Simulation summary

According to r2SCAN+D3(BJ), Cd₂AsBr (P3m1) (cell parameters taken from Cd₂AsI) has a theoretical energy gap of 0.0 eV.

In experiments on unstrained CdS (wurtzite, P63mc), the band gap is 2.5 eV (bulk). At the PBE+D3(BJ) level, wurtzite CdS (P63mc) (+6.75% shear strain between [11-20] and [0001]) shows a theoretical energy gap of 1.0 eV.

At the r2SCAN level, Al2SbAs (Pmn21) shows a theoretical energy gap of 1.1 eV.

At the PBE level, elpasolite K₂NaAlF₆ shows a theoretical energy gap of 6.9 eV.

In experiments on unstrained GaSb0.5As0.5 (alloy, F-43m), the band gap is 0.81 eV. At the PBE level, ordered GaSb₀.₅As₀.₅ (Pmm2) (biaxial ε∥ = +1%, (001) plane) shows a theoretical energy gap of 0.0 eV.

At the PBEsol level, NaYGe₂O₆ (P4/mmm) (remark: doubtful) shows a theoretical energy gap of 1.0 eV.

At the PBE level, tetragonal perovskite KNbO₃ shows a theoretical energy gap of 1.5 eV.

As measured, CsI (Pm-3m) has a band gap of 6.1 eV (300 K, Tl-activated scintillator). At the GW (G0W0 from PBE) level, CsCl-type CsI (Pm-3m) shows a theoretical energy gap of 5.6 eV.

In the lab, unstrained HfO2 (monoclinic, P21/c) shows a band gap of 5.7 eV. At the HSE06@PBE level, HfO2 (P42/nmc) (-1.5% uniaxial strain along [001]) shows a theoretical energy gap of 6.4 eV.

At the PBE level, InBiS₂ (P-6m2) shows a theoretical energy gap of 0.0 eV.

According to HSE06, ordered CdS₀.₂₅Se₀.₂₅Te₀.₅ (Pm) (at 0.5 gigapascals) has a theoretical energy gap of 0.7 eV.

At the PBE0 level, NaSrHfBiO₆ (F-43m) shows a theoretical energy gap of 4.0 eV.

At the PBE0 level, ordered Na₀.₅Li₀.₅NbO₃ (R3) shows a theoretical energy gap of 5.3 eV.

According to HSE06@PBE, a freestanding sheet of ZnCl₂ (ε_biax = -1% in plane) has a theoretical energy gap of 6.0 eV.

Measurements on unstrained ZnGeN2 (Pna21) find a band gap of 3.2 eV (powder, diffuse reflectance at room temperature). According to PBE, orthorhombic ZnGeN₂ (Pna2₁) (biaxial ε∥ = +2.4%, (001) plane) has a theoretical energy gap of 1.5 eV.

In experiments on TiO2 (phase not stated), the band gap is 3.03 eV (0 K). At the RPBE level, TiO₂ (Fd-3m) shows a theoretical energy gap of 3.2 eV.